DFT results

HgAlSI in P3m1 by optB88-vdW => volume 30.3 Å³ per atom
CsAu3Se2 in P-3m1, on the lattice of CsAu3Te2 by hybrid DFT (HSE06) => theoretical smallest direct gap 3.720 eV
WRhO4 in Cmmm by DFT (r2SCAN) => formation enthalpy -1.68 eV atom⁻¹
NaKTe in P-62m by DFT-PBEsol => theoretical smallest direct gap 1.103 eV
TaV2Ge6 in C222, on the lattice of TaNb2Ge6 by DFT-PBEsol => electron-phonon coupling parameter 0.686, electron mean free path at room temperature 2.843 nm
Cu2MnGeS4 in I-4 by hybrid DFT (HSE06) => hole conductivity effective mass (directional harmonic mean) 0.631 mₑ, largest local spin magnetic moment μ_spin 4.432 Bohr magnetons; vs observed: Cu2MnGeS4 (Pmn21): ordered moment 4.3 μB (for Mn, neutron diffraction)
Cu3PSe4 in I-42m by SevenNet-0 (machine-learned potential) => softest optical mode frequency at q = 0 (negative if unstable) 46.71 cm-1
Pb3Zn2SeSTe3 in Cm by r2SCAN+rVV10 => volume 30.9 Å³ per atom